Simulation summary

| crystal | space group | system | measured | method | remark | result |
|---|---|---|---|---|---|---|
| Cr-Al compound CrAl | Fd-3m, #227 | (110) in-plane biaxial strain of +3%, no out-of-plane cell relaxation | - | rMS-RPBEl | - | largest spin moment on one atom 2.913 μB; energy relative to the unstrained cell 17.97 meV/atom; mean in-plane stress, positive in tension 6.466 GPa |
| Na6Fe2O5 | Cm | - | - | r²SCAN | - | largest spin moment on one atom 3.452 μB |
| Rb5RhTeO2 | P4/mmm | - | - | HSE06 | - | largest spin moment on one atom 1.465 μB |
| SrRuTeO6 | P312 | -2.25% biaxial strain in the (0001) plane | - | LDA | - | largest spin moment on one atom 1.396 μB |
| magnesium silver manganese oxide (MgAg2Mn2O6) | R-3, #148 | - | - | MVS | - | largest spin moment on one atom 3.126 μB |
| iron gallium iodide (FeGaI6) | Cm, #8 | - | - | LDA | - | largest spin moment on one atom 3.396 μB; hole mass (harmonic mean over directions) 1.409 m_e |
| lithium manganese chloride (Li2MnCl4) | I-42m, #121 | +2.4% equibiaxial strain in (001) | - | PBEsol+SOC | - | largest spin moment on one atom 4.329 μB; largest orbital moment on one atom, in size 0.003 μB |
| CaBi3Fe3TiO12 | R3 | on the lattice of SrBi3Fe3TiO12 | - | HSE06 | - | largest spin moment on one atom 4.150 μB |
| beta-oxygen (O) | - | pressure: 1 GPa | - | HSE06+D3 | - | largest spin moment on one atom 0.831 μB |
| cesium vanadium selenide (CsVSe2) | C2/c, #15 | moments aligned ferromagnetically | - | mBEEF | - | largest spin moment on one atom 2.016 μB |
| Ti-In compound Ti7In4 | R-3m, #166 | ε_[0001] = +1%, uniaxial | - | r²SCAN | doubtful | largest spin moment on one atom 0.666 μB |
| copper iron oxide (CuFeO2) | P63/mmc, #194 | +−+− spin arrangement | CuFeO2 (R-3m): ordered moment 4.4 μB (for Fe, by neutron diffraction) | PBEsol+SOC | - | largest spin moment on one atom 1.034 μB; largest orbital moment on one atom, in size 0.108 μB; energy relative to the parallel start 5.777 meV per Fe atom |
| uranium bismuth telluride (UBiTe) | P4/nmm, #129 | (001) in-plane biaxial strain of +3%, no out-of-plane cell relaxation | - | HISS | - | largest spin moment on one atom 2.809 μB |
| rubidium chromium selenide (RbCrSe2) | R-3m, #166 | +−+− spin arrangement | - | optPBE-vdW | - | largest spin moment on one atom 2.937 μB; energy relative to the parallel start 59.52 meV per Cr atom |
| ruthenium titanium tantalum oxide (RuTiTaO6) | P42nm, #102 | -1% equibiaxial strain in (001) | - | HSE06 | - | largest spin moment on one atom 0.852 μB |
| Na2Ni2TeO6 | C2/m, #12 | - | - | PBE+U | - | largest spin moment on one atom 1.770 μB |
| CeMnNiGe2 | I-4m2 | - | - | PBEsol | - | largest spin moment on one atom 2.927 μB |
| barium copper manganese telluride (BaCuMnTe3) | P21/m, #11 | cell parameters taken from BaCuMnSe3 | - | HSE06 | doubtful: the run may have ended in a false, metastable or unconverged electronic or spin state | largest spin moment on one atom 2.407 μB |
| rubidium copper manganese telluride (RbCuMnTe2) | I-4m2, #119 | ε_[001] = -2.4%, uniaxial | - | HSE12s | - | largest spin moment on one atom 4.540 μB |
| U-Ru-Ga compound U2RuGa8 | P4/mmm, #123 | uniaxially strained by +2.4% along [001], zero transverse strain | - | PBEsol | not the ground state; doubtful | largest spin moment on one atom 1.654 μB |
| orthorhombic CuGeO3 | Pmma, #51 | applied [001]–[100] shear of +1.5% | - | r2SCAN+D3(BJ) | - | largest spin moment on one atom 0.689 μB; energy relative to the unstrained cell 0.159 meV/atom; shear stress 0.396 GPa |
| iridium fluoride (IrF4) | Fdd2, #43 | pressure: 7.5 GPa | - | HSE06 | - | largest spin moment on one atom 0.735 μB |
| CdMnSe2 | Cm | - | - | LDA | - | largest spin moment on one atom 4.050 μB |
| copper molybdenum oxide (CuMoO4) | Cmcm, #63 | uniaxially strained by +2.4% along [100], zero transverse strain | - | r²SCAN | - | largest spin moment on one atom 0.689 μB; energy relative to the unstrained cell 4.509 meV/atom; uniaxial stress, positive in tension 5.059 GPa |